Compound, Space group, System, experimental value, Method, Result
tetragonal TiHfPb2O6, No. 99, -, -, PBEsol, density 9.215 g/cm³; average distance from each atom to its closest neighbor 2.045 Å; unit-cell edge length a 5.631 Å; unit-cell parameter c 4.187 Å; smallest separation between any lead atom and another atom 2.537 Å
WNbS2Te2, P-6m2, -, -, PBE+D3(BJ), density 7.975 g/cm³; average distance from each atom to its closest neighbor 2.611 Å; unit-cell edge length a 3.280 Å; unit-cell parameter c 13.32 Å; average nearest-neighbor distance at the 6-coordinate Nb site 2.786 Å
Sc2AlN3, Immm, -, -, PBE, density 4.162 g/cm³; average distance from each atom to its closest neighbor 2.140 Å; unit-cell edge length a 3.082 Å; length of lattice vector b 4.459 Å; unit-cell parameter c 9.227 Å; average nearest-neighbor distance at the 6-coordinate Al site 2.147 Å
monoclinic Ti4S6TeSe, No. 6, -, -, PBE+D3(BJ), density 4.080 g/cm³; average distance from each atom to its closest neighbor 2.441 Å; unit-cell edge length a 5.924 Å; length of lattice vector b 3.376 Å; unit-cell parameter c 12.02 Å; lattice parameter β (conventional cell) 91.87 degrees
rhombohedral AlGa2ScO6, No. 146, -, -, PBE, density 5.054 g/cm³; average distance from each atom to its closest neighbor 1.938 Å; unit-cell edge length a 5.081 Å; unit-cell parameter c 13.55 Å; average nearest-neighbor distance at the 6-coordinate Sc site 2.118 Å
hexagonal Y3NTe3, No. 189, -, -, PBEsol, density 5.795 g/cm³; average distance from each atom to its closest neighbor 2.559 Å; unit-cell edge length a 7.402 Å; unit-cell parameter c 4.006 Å; avg. 1NN shell distance (Y site) 2.072 Å
tetragonal In2ScYN4, No. 123, -, -, PBEsol, density 6.822 g/cm³; average distance from each atom to its closest neighbor 2.278 Å; unit-cell edge length a 3.307 Å; unit-cell parameter c 9.335 Å; average nearest-neighbor distance at the 6-coordinate In site 2.337 Å
trigonal GeWS3Se, No. 156, -, -, rev-vdW-DF2, density 6.074 g/cm³; average distance from each atom to its closest neighbor 2.448 Å; unit-cell edge length a 3.383 Å; unit-cell parameter c 11.91 Å; average nearest-neighbor distance at the 6-coordinate Ge site 2.466 Å
willemite-II Si3N4, I-43d, -, Si3N4 (amorphous): density 3.1 g/cm³ (298 K), LDA, density 3.529 g/cm³; average distance from each atom to its closest neighbor 1.736 Å; unit-cell edge length a 6.415 Å; smallest separation between any silicon atom and another atom 1.736 Å
alpha′-FeCo, -, -, "density 8.23 g/cm³ (wairauite, calculated from X-ray cell), a = 2.85 Å (simple cubic)", PBEsol, density 8.685 g/cm³; average distance from each atom to its closest neighbor 2.425 Å; unit-cell edge length a 2.800 Å; average nearest-neighbor distance at the 8-coordinate Co site 2.425 Å
AlGaAs2, P1, -, -, PBEsol, density 4.452 g/cm³; average distance from each atom to its closest neighbor 2.458 Å; unit-cell edge length a 7.724 Å; length of lattice vector b 7.726 Å; unit-cell parameter c 8.020 Å
γ-ferrous orthosilicate, No. 227, +3% biaxial strain in the (001) plane, "unstrained Fe2SiO4 (spinel, Fd-3m): density 4.85 g/cm³", PBE, density 4.664 g/cm³; average distance from each atom to its closest neighbor 1.790 Å; shortest Si–X distance (X in the first shell) 1.672 Å; largest Si–ligand distance in the first coordination shell 1.672 Å; strain along the (001) plane normal -2.682 %
HfZrNbN3, P3m1, -, -, PBE, density 9.736 g/cm³; average distance from each atom to its closest neighbor 2.240 Å; unit-cell edge length a 3.199 Å; unit-cell parameter c 7.786 Å; average nearest-neighbor distance at the 6-coordinate Nb site 2.242 Å
GeO2, P6422, -, GeO2 (amorphous): density 3.604 g/cm³, PBEsol, density 3.463 g/cm³; unit-cell edge length a 5.408 Å
rhombohedral ZnMg3SSe3, No. 160, -, -, PBE, density 3.368 g/cm³; average distance from each atom to its closest neighbor 2.471 Å; unit-cell edge length a 8.291 Å; unit-cell parameter c 10.12 Å; average nearest-neighbor distance at the 4-coordinate Mg site 2.557 Å
rhombohedral sodium yttrium sulfide (NaYS2), No. 166, -, "a = 3.968, c = 19.89 Å (α-NaFeO2 type, X-ray diffraction)", PBE, density 3.192 g/cm³; average distance from each atom to its closest neighbor 2.797 Å; unit-cell edge length a 3.980 Å; unit-cell parameter c 20.03 Å; average nearest-neighbor distance at the 6-coordinate Na site 2.936 Å
Cs2SnCl6, Fm-3m, -, a = 10.382 Å, LDA, density 3.987 g/cm³; average distance from each atom to its closest neighbor 2.675 Å; unit-cell edge length a 9.983 Å; average nearest-neighbor distance at the 12-coordinate Cs site 3.530 Å
alpha-PbO2-type titania, -, -, "density 4.33 g/cm³ (columbite TiO2-II), a = 4.531, b = 5.501, c = 4.906 Å (powder, on the paper's own axes)", PBE, density 4.211 g/cm³; average distance from each atom to its closest neighbor 1.880 Å; unit-cell edge length a 4.583 Å; length of lattice vector b 5.575 Å; unit-cell parameter c 4.931 Å; average nearest-neighbor distance at the 7-coordinate Ti site 2.157 Å
monoclinic ScB2N3, No. 12, -, -, rVV10, density 3.286 g/cm³; average distance from each atom to its closest neighbor 1.573 Å; unit-cell edge length a 11.37 Å; length of lattice vector b 2.616 Å; unit-cell parameter c 7.918 Å; lattice parameter β (conventional cell) 111.3 degrees
Ca2BiNbO6, P4/mmm, -, -, PBE, density 5.232 g/cm³; average distance from each atom to its closest neighbor 2.229 Å; unit-cell edge length a 4.244 Å; unit-cell parameter c 8.424 Å; average nearest-neighbor distance at the 12-coordinate Ca site 2.995 Å
trigonal W3Li2O9, No. 164, -, -, PBEsol, density 6.884 g/cm³; average distance from each atom to its closest neighbor 1.956 Å; unit-cell edge length a 5.412 Å; unit-cell parameter c 6.747 Å; average nearest-neighbor distance at the 12-coordinate Li site 2.700 Å
monoclinic ReSnSe2Te2, No. 6, -, -, r2SCAN+rVV10, density 7.714 g/cm³; average distance from each atom to its closest neighbor 2.606 Å; unit-cell edge length a 6.080 Å; length of lattice vector b 3.505 Å; unit-cell parameter c 7.283 Å; lattice parameter β (conventional cell) 95.22 degrees
trigonal ZnCdSe2, No. 156, -, -, PBEsol, density 5.519 g/cm³; average distance from each atom to its closest neighbor 2.509 Å; unit-cell edge length a 4.128 Å; unit-cell parameter c 13.69 Å; average nearest-neighbor distance at the 4-coordinate Se site 2.544 Å
B1 lead(II) selenide, -, -, "density 8.3 g/cm³ (rock salt, 300 K), a = 6.097 Å (rock salt, 1.2 K, neutron powder diffraction)", r²SCAN, density 8.059 g/cm³; average distance from each atom to its closest neighbor 3.089 Å; unit-cell edge length a 6.179 Å; average nearest-neighbor distance at the 6-coordinate Se site 3.089 Å
4H-silicon carbide, -, -, "density 3.21 g/cm³ (4H), a = 3.08 Å (4H, may contain about 1 at% Al, X-ray diffraction)", r²SCAN, density 3.225 g/cm³; average distance from each atom to its closest neighbor 1.884 Å; unit-cell edge length a 3.077 Å; unit-cell parameter c 10.07 Å; smallest separation between any silicon atom and another atom 1.883 Å
In2Ga2SbAs3, Pm, -, -, PBEsol, density 5.530 g/cm³; average distance from each atom to its closest neighbor 2.520 Å; unit-cell edge length a 5.987 Å; length of lattice vector b 4.233 Å; unit-cell parameter c 8.481 Å; lattice parameter β (conventional cell) 90.13 degrees
fcc cobalt, -, -, "density 8.8 g/cm³ (fcc, 298 K), a = 3.54 Å (fcc, 298 K)", PBEsol, density 9.400 g/cm³; average distance from each atom to its closest neighbor 2.451 Å; unit-cell edge length a 3.466 Å; average nearest-neighbor distance at the 12-coordinate Co site 2.451 Å
anticotunnite caesium selenide, -, started as Pnma, Cs2Se (phase not stated): density 4.39 g/cm³ (pycnometric), r²SCAN, density 4.247 g/cm³; average distance from each atom to its closest neighbor 3.578 Å; unit-cell edge length a 8.918 Å; length of lattice vector b 5.560 Å; unit-cell parameter c 10.88 Å; smallest separation between any cesium atom and another atom 3.535 Å
B2 MnV, -, -, "a = 2.904 Å (powder, X-ray Debye-Scherrer)", PBEsol, density 7.700 g/cm³; average distance from each atom to its closest neighbor 2.457 Å; unit-cell edge length a 2.837 Å; average nearest-neighbor distance at the 8-coordinate Mn site 2.457 Å
hexagonal HfW3Se6Te2, No. 187, -, -, rev-vdW-DF2, density 8.911 g/cm³; average distance from each atom to its closest neighbor 2.614 Å; unit-cell edge length a 3.446 Å; unit-cell parameter c 26.44 Å; average nearest-neighbor distance at the 6-coordinate Hf site 2.642 Å
B2 CuTi, No. 221, -, CuTi (amorphous): density 6.25 g/cm³, PBEsol, density 6.577 g/cm³; average distance from each atom to its closest neighbor 2.634 Å; unit-cell edge length a 3.041 Å; smallest separation between any copper atom and another atom 2.634 Å
Ca2AgAuP2, P-6m2, -, -, PBE, density 5.828 g/cm³; average distance from each atom to its closest neighbor 2.720 Å; unit-cell edge length a 4.314 Å; unit-cell parameter c 7.902 Å; average nearest-neighbor distance at the 12-coordinate Ca site 3.179 Å